Calculated properties

cubic STO by B3LYP → calculated Eg^dir 3.841 eV; vs expt.: smallest direct gap = 3.75 eV (cubic perovskite, Γ-Γ)
orthorhombic SnGeO₄ [Cmmm] by HSE06 hybrid DFT → calculated Eg^dir 2.356 eV
monoclinic CrPb₂O₅ [C2/m], +1.6% uniaxial strain along [100], other dimensions held by DFT-LDA → calculated Eg^dir 1.768 eV
orthorhombic In₃Al₂As₂Sb₃ [Imm2] by r2SCAN meta-GGA → calculated Eg^dir 0.302 eV
Sn₃PtS₈, two-dimensional structure by DFT-LDA → calculated Eg^dir 1.513 eV
PbSn3O4 [Cm] by PBE0@PBE → calculated Eg^dir 2.965 eV
MgGeO3 [R32] by DFT (PBEsol) → calculated Eg^dir 3.076 eV; vs expt.: MgGeO3 (Pbca): optical gap = 5.68 eV (polycrystal, 295 K, diffuse reflectance)
monoclinic CSi₂O₆ [C2] by r2SCAN meta-GGA → calculated Eg^dir 7.278 eV